First-principles data

NiBi3 in Pnma, short axis b, intermediate axis a, long axis c by r2SCAN (remark: without dispersion, so weakly bound layers or chains may lie too far apart) -> lattice parameter a 9.188 Å, length of lattice vector b 4.090 Å, cell parameter along the c axis 11.759 Å; vs measured: a = 8.88, b = 4.098, c = 11.485 Å (orthorhombic NiBi3, 300 K, Pnma setting, powder XRD, on the paper's own axes)
cation-vacancy-compensated O-doped zinc blende Al0.67Sc0.33N (O on 6.25% of anion sites, vacancies on 2.08% of cation sites), zero external stress, random alloy modelled by one Al31Sc16N45O3 SQS by r2SCAN (remark: not checked against measurements) -> lattice parameter a 4.535 Å
GaN (wurtzite), Gd content 8.33% of cation sites, (0001) thin film under -3% biaxial strain, one quasirandom Ga44Gd4N48 supercell by r2SCAN (remark: not checked against measurements) -> lattice parameter a 3.145 Å, cell parameter c 5.333 Å
zinc blende GaN co-doped with 8.33% Zn and 8.33% Zr on the cation sites, zero external stress, random alloy modelled by one Ga40Zn4Zr4N48 SQS by PBEsol (remark: not checked against measurements) -> lattice parameter a 4.544 Å
Ga0.75Sc0.25N (wurtzite), Y content 8.33% of cation sites, zero external stress, random alloy modelled by one Ga32Sc12Y4N48 SQS by r2SCAN+rVV10 (remark: not checked against measurements) -> lattice parameter a 3.327 Å, cell parameter c 5.199 Å
monoclinic Ga2O3 by r2SCAN -> lattice parameter a 12.276 Å, length of lattice vector b 3.047 Å, cell parameter along the c axis 5.822 Å, unit-cell angle β 103.8 °; vs measured: a = 12.2 Å (beta (monoclinic), 300 K, on the paper's own axes)
LaLuO3 perovskite, (001)-oriented film under +3% biaxial strain, space group P21/m, pseudocubic setting with a ≤ b by PBEsol (remark: not checked against measurements) -> lattice parameter a 4.262 Å, length of lattice vector b 4.262 Å, unit-cell edge length c 4.047 Å, V/Z 73.47 Å^3, average M–X–M angle between connected octahedra 141.9 °, max(abs(α − 90°), abs(β − 90°), abs(γ − 90°)) 1.9 °
perovskite SrTiO3 with 1 Y for Ti and 1 Ta for Ti in 8 formula units, lowest arrangement found, stress-free, space group P1, pseudocubic axes a ≤ b ≤ c by PBEsol (remark: not checked against measurements) -> lattice parameter a 3.948 Å, length of lattice vector b 3.950 Å, unit-cell edge length c 3.979 Å, V/Z 62.06 Å^3, average M–X–M angle between connected octahedra 162.8 °, max(abs(α − 90°), abs(β − 90°), abs(γ − 90°)) 0.1 °
Cr-substituted polar orthorhombic ZrO2 with Cr on 6.25% of cation sites and 1.56% of the O sites vacant to compensate it, zero external stress, random alloy modelled by one Zr30Cr2O63 SQS by HSE06 (remark: not checked against measurements) -> lattice parameter a 5.261 Å, unit-cell dimension along the b axis 5.048 Å, cell parameter c 5.069 Å
Pca2₁ HfO2 with Y on 6.25% and Nb on 6.25% of the cation sites, zero external stress, random alloy modelled by one Hf28Y2Nb2O64 SQS by r2SCAN (remark: not checked against measurements) -> lattice parameter a 5.257 Å, unit-cell dimension along the b axis 5.043 Å, cell parameter c 5.072 Å
Ca/Ti co-substituted wurtzite Al0.67Sc0.33N with cation-site fractions of 4.17% Ca and 4.17% Ti, zero external stress, random alloy modelled by one Al28Sc16Ti2Ca2N48 SQS by LDA (remark: not checked against measurements) -> lattice parameter a 3.287 Å, cell parameter c 4.912 Å
ZnO (wurtzite), Be content 25% of cation sites, (0001) thin film under -3% biaxial strain, one quasirandom Zn36Be12O48 supercell by r2SCAN (remark: not checked against measurements) -> lattice parameter a 3.005 Å, cell parameter c 5.146 Å
rock salt Al0.67Sc0.33N with compensating vacancies on 2.08% of the cation sites and compensating vacancies on 2.08% of the N sites, zero external stress, random alloy modelled by one Al31Sc16N47 SQS by r2SCAN+rVV10 -> lattice parameter a 4.224 Å
Ga0.75Sc0.25N (wurtzite), B content 4.17% of cation sites, zero external stress, random alloy modelled by one Ga34Sc12B2N48 SQS by r2SCAN (remark: not checked against measurements) -> lattice parameter a 3.249 Å, cell parameter c 5.159 Å
polar orthorhombic (Pca21) HfO2 with Ti on 6.25% of the cation sites, (001) thin film under -2% biaxial strain, one quasirandom Hf30Ti2O64 supercell by r2SCAN (remark: not checked against measurements) -> lattice parameter a 5.137 Å, unit-cell dimension along the b axis 4.911 Å, cell parameter c 5.107 Å
layered hexagonal GaN doped with 8.33 cat% Y, held flat, film constrained in plane to the (0001) net of the wurtzite phase, equibiaxial strain +2%, alloy modeled by one Ga44Y4N48 SQS by LDA (remark: not checked against measurements) -> lattice parameter a 3.270 Å, cell parameter c 4.834 Å